Compound; Space group; System; Functional; Remark; Result; lab value
W4GeSi7; Pmm2; -; r2SCAN; -; electronic DOS in a window of about ±0.4 eV centered on the Fermi energy 0.109 states/eV per atom; -
tetragonal hafnium tantalum tungsten silicide Hf4TaW3Si4; I-42m; biaxially strained by -2.25% in the (001) plane; HISS; doubtful; electronic DOS in a window of about ±0.4 eV centered on the Fermi energy 0.328 states/eV per atom; -
orthorhombic GaIn3N2As2; Cmm2; -; r2SCAN; -; lowest Γ-point phonon frequency excluding acoustic modes (imaginary reported as negative) 70.46 cm-1; -
rhombohedral hafnium niobium germanide HfNbGe2; R-3m; -; TPSS; -; ΔE_f -0.38 eV/atom; -
AgAlSiS4; I-4; -0.5% biaxial strain in the (001) plane; r²SCAN+D4; without LO-TO splitting; highest-frequency Γ mode without LO–TO splitting 528 cm-1; -
monoclinic Mg2Ca4Sb3As; Cm; -; mBEEF; -; directionally averaged hole effective mass (harmonic mean) 0.407 m_0; -
tetragonal Cd2AsBr; I-42d; -; PBEsol+D3; -; ΔE_f -0.36 eV/atom; -
AlBP2; R3m; -; r2SCAN; -; "a-axis length 3.526 Å; lattice constant c 17.83 Å; ρ 2.589 g/cm3; avg. NN distance r_NN 2.083 Å; distance from phosphorus to the closest atom in its first coordination shell 1.972 Å; maximum first-shell P–neighbour separation r_max 2.367 Å"; -
K2TiBr4Cl2; I4/mmm; -; PBEsol; -; "lowest Γ-point phonon frequency excluding acoustic modes (imaginary reported as negative) -32.77 cm-1; one-third of the trace of the high-frequency dielectric tensor 4.157; static refractive index n(0) averaged over directions 2.039"; -
monoclinic ordered MnS0.25Se0.75; Cm; -; HSE06; not the ground state; calculated bandgap energy 1.66 eV; -
trigonal Ga2Au2S3Se; P3m1; external pressure of 3 GPa; HSE06+D3(BJ); -; electronic DOS in a window of about ±0.2 eV centered on the Fermi energy 0.240 states/eV per atom; -
PdTeSe; P3m1; -; LDA; -; calculated bandgap energy 0.00 eV; -
1T-vanadium(IV) telluride; P-3m1; biaxially strained by -3% in the (0001) plane; r²SCAN+D3(BJ); -; strain along the (0001) plane normal 5.806 %; -
hexagonal strontium palladium antimonide SrPdSb; P-6m2; uniaxially strained by +3% along [1-100], zero transverse strain; LAK; -; "electronic DOS in a window of about ±0.2 eV centered on the Fermi energy 0.523 states/eV per atom; Fermi velocity averaged over the Fermi surface 5.832 10⁵ m/s; stress along the uniaxial loading direction (positive for tension) 3.220 GPa"; -
monoclinic strontium zirconium lead oxide Sr2ZrPbO6; Pm; -; PBEsol; without LO-TO splitting; highest-frequency Γ mode without LO–TO splitting 732 cm-1; -
trigonal AlGa2P2As; P3m1; biaxially strained by +1.2% in the (0001) plane; DSH; -; calculated bandgap energy 2.20 eV; -
cubic Na4BrF3; Pm-3m; -; PBEsol+D3(BJ); -; ΔE_f -2.32 eV/atom; -
Mg2ZnO3; Cmcm; -; N12-SX; -; calculated minimum direct band gap 5.481 eV; -
monoclinic TiSi3C4; Cm; -; PBEsol; -; directionally averaged hole effective mass (harmonic mean) 0.950 m_0; -
trigonal Mg4SiGeO8; P3m1; -; r2SCAN; -; ΔE_f -2.80 eV/atom; -
monoclinic ordered Sn0.25Si0.25Ge0.5; C2/m; -; HSE06; -; calculated bandgap energy 0.56 eV; -
indium(III) antimonide-IV; Cmcm; uniaxially strained by -1.2% along [001]; PBEsol; -; lowest Γ-point phonon frequency excluding acoustic modes (imaginary reported as negative) 17.63 cm-1; -
zinc-blende CdSe; F-43m; -3% uniaxial strain along [110]; PBE0; -; mean atomic volume 28.6 Å³ per atom; unstrained CdSe (P63mc): volume 28.05 Å³/atom (diffraction)
TiNbCuAl5; P4/mmm; -; r2SCAN; -; "a-axis length 3.800 Å; lattice constant c 8.562 Å; ρ 4.556 g/cm3; avg. NN distance r_NN 2.687 Å"; -